Simulation summary

r²SCAN run on C1 N2 Zr3 [P-6m2], molybdenum replacing zirconium (Mo_{Zr}) (site 2 of 4), dopant: Mo, 5.56% finished: lattice constant a = 3.203 Å, lattice constant c = 16.59 Å, mean distance from the doped site to its 6 nearest neighbours = 2.256 Å, change in volume per atom = -1.129 %
r²SCAN run on Ag1 Pt1 Rh1 [P4/nmm], copper replacing silver (Cu_{Ag}), dopant: Cu, 12.5% finished: lattice constant a = 2.751 Å, lattice constant c = 11.99 Å, mean distance from the doped site to its 12 nearest neighbours = 2.822 Å, change in volume per atom = -1.251 %
r²SCAN run on B1 In1 P2 [P3m1] finished: lattice constant a = 3.647 Å, lattice constant c = 12.63 Å, density = 4.282 g/cm³, mean distance to the nearest neighbour = 2.173 Å, shortest distance between two atoms = 1.957 Å
r²SCAN run on Ag1 Ir1 Ru6 [P4/mmm] finished: lattice constant a = 3.816 Å, lattice constant c = 7.686 Å
r²SCAN run on Pd2 Si2 Zr1 [Cmc21] finished: lattice constant a = 3.837 Å, lattice constant b = 11.24 Å, lattice constant c = 7.340 Å, density = 7.558 g/cm³, mean distance to the nearest neighbour = 2.443 Å, shortest distance between two atoms = 2.311 Å
r²SCAN run on kotulskite (PdTe) [P63/mmc] finished: lattice constant a = 4.183 Å, lattice constant c = 5.734 Å, density = 8.944 g/cm³, mean distance to the nearest neighbour = 2.809 Å, shortest distance between two atoms = 2.809 Å [experimental value: a = 4.14 Å (NiAs type), density 9.18 g/cm³ (kotulskite, nickeline type)]
r²SCAN run on BaIrZnIn [R3m] finished: lattice constant a = 4.459 Å, lattice constant c = 18.22 Å
r²SCAN run on Au5In [P4/mmm], Zn substituting for Au (next to 9 Au and 1 In), 1 in 20 finished: lattice constant a = 3.582 Å, lattice constant c = 8.570 Å, mean distance from the doped site to its 10 nearest neighbours = 2.828 Å, change in volume per atom = -0.706 %
r²SCAN run on As1 Bi1 Sc4 Se2 [P2/m] finished: lattice constant a = 6.848 Å, lattice constant b = 3.950 Å, lattice constant c = 6.925 Å
r²SCAN run on D03 Fe3Ge, tin replacing iron (Sn_{Fe}) (next to 4 Fe and 4 Ge), site fraction 1/24 finished: lattice constant a = 5.834 Å, mean distance from the doped site to its 8 nearest neighbours = 2.701 Å, change in volume per atom = 4.332 %
r²SCAN run on MnAl6 [Cmcm] finished: lattice constant a = 7.478 Å, lattice constant b = 6.399 Å, lattice constant c = 8.744 Å [experimental value: a = 7.552, b = 6.498, c = 8.87 Å (on the paper's own axes)]
GGA-PBEsol run on high-pressure UO3 finished: lattice constant a = 5.196 Å, lattice constant b = 5.471 Å, lattice constant c = 7.422 Å [experimental value: a = 5.224 Å (X-ray diffraction, on the paper's own axes)]
r²SCAN run on Ba1 Si2 [R-3m] finished: lattice constant a = 4.023 Å, lattice constant c = 33.94 Å
GGA-PBEsol run on Al1 Mn6 Sn5 Zr1 [P-6m2] finished: lattice constant a = 5.266 Å, lattice constant c = 8.735 Å
HSE run on chalcopyrite-type CuPN2, nickel replacing copper (Ni_{Cu}), site fraction 1/16 finished: lattice constant a = 4.487 Å, lattice constant c = 7.627 Å, mean distance from the doped site to its 4 nearest neighbours = 2.098 Å, change in volume per atom = -0.055 %
GGA-PBEsol run on F1 Ga1 Mo1 O4 [P4/nmm] finished: lattice constant a = 6.781 Å, lattice constant c = 3.987 Å, density = 4.504 g/cm³, mean distance to the nearest neighbour = 1.815 Å, shortest distance between two atoms = 1.763 Å